Computed values

| formula | symmetry | case | theory | result | observed |
|---|---|---|---|---|---|
| Ca2Mg3ZnP4 | Pm | - | r2SCANh | formation energy from the elements -1.1 eV per atom | - |
| La1 N5 Y4 | C2/m, no. 12 | - | r2SCAN | computed bandgap 0.6 eV | - |
| B1 Ga3 Mo2 Zr3 | P6_3/mcm, no. 193 | - | a learned potential, which relaxed it where DFT didn't | volume V from ML-potential-only geometry optimization 16.17 A^3/atom; MLFF formation energy at the MLFF-optimized geometry -0.578 eV per atom; ΔE_hull from MLFF-only structural relaxation 20 meV/atom | - |
| nickel(III) oxide (Ni2O3) | R-3, no. 148 | - | r2SCAN+U | crystal density 6.04 g cm⁻³; E_hull (compound itself excluded from the hull) 42 meV/atom | Ni2O3 (phase not stated): density = 4.83 g/cm³ |
| Cr1 Ga1 O5 Sr2 | Ima2, no. 46 | - | r2SCAN+U | max. atomic moment 2.41 μ_B; magnetization 0.00 T; E(lowest non-FM order) − E(FM) -74 meV per magnetic atom | - |
| potassium iodate (KIO3) | R3, no. 146 | - | r2SCAN | mean atomic volume 18 A^3/atom | KIO3 (P1): volume = 17.78 Å³/atom (diffraction) |
| CsCd2Te3 | P42/mmc | - | r2SCAN+rVV10 | mean atomic volume 38 A^3/atom | - |
| Er4Mg3In | Im-3m | no spin | PBE | formation energy from the elements -0.2 eV per atom | - |
| O6 Ra2 Re1 Tc1 | Fm-3m, no. 225 | - | r2SCAN | max. atomic moment 1.45 μ_B; magnetization 0.00 T | - |
| Sr2CaMoO6 | R3 | - | r2SCAN | computed bandgap 3.1 eV | Sr2CaMoO6 (P21/c): band gap = 2.7 eV (powder, diffuse reflectance) |
| cubic cesium potassium antimonide | - | - | r2SCAN+rVV10 | shear modulus G 11 GPa; tensile modulus 27 GPa | - |
| chalcopyrite lithium gallium telluride | - | - | an optimally tuned hybrid with spin-orbit coupling | computed bandgap 2.7 eV | band gap = 2.41 eV (chalcopyrite, single crystal, 298 K) |
| Mn1 P1 Pd1 | P-62m, no. 189 | - | r2SCAN | bulk elastic modulus 128 GPa | - |
| F3 O3 Tl3 W1 | P2_1, no. 4 | - | PBEsol, on the structure from r2SCAN+rVV10 | optical dielectric constant ε∞ (PBEsol) 4.36 | - |
| EuIr2Ge2 | I4/mmm | - | r2SCAN | mean atomic volume 18 A^3/atom | - |
| LiAuS2 | C2/m | - | r2SCAN | computed bandgap 0.3 eV | - |
| EuAu2Ge2 | I4/mmm | - | r2SCAN | bulk elastic modulus 83 GPa | - |
| IrTaTe4 | C2/m | - | HSE06+D3 | crystal density 10.02 g cm⁻³ | - |
| lithium niobate (LiNbO3) | C2/c, no. 15 | - | PBE | crystal density 4.09 g cm⁻³; E_hull (compound itself excluded from the hull) 29 meV/atom; cohesive energy per atom 6.14 eV per atom | LiNbO3 (R3c): density = 4.7 g/cm³ (single crystal, Li-deficient) |
| lithium barium hydride (LiBaH3) | Pm-3m, no. 221 | - | PBE | mean atomic volume 13 A^3/atom | - |
| Br6 K3 Na1 V1 | R-3m, no. 166 | - | r2SCAN+U | max. atomic moment 2.60 μ_B; magnetization 0.00 T; E(lowest non-FM order) − E(FM) -1 meV per magnetic atom | - |
| K2NiF5 | P4/mmm | double counting: following, kelvin: 600 | PBEsol+DMFT at 600 K | magnetic-ion share of the DMFT DOS at the gap edge where that share is smaller (0 if gapless or if a wide band sets the gap) 50 % | - |
| Bi1 Pb1 Ti2 | P-6m2, no. 187 | - | r2SCAN | mean atomic volume 24 A^3/atom | - |
| F3 Ir1 O1 | Cc, no. 9 | - | r2SCAN | computed bandgap 1.5 eV | - |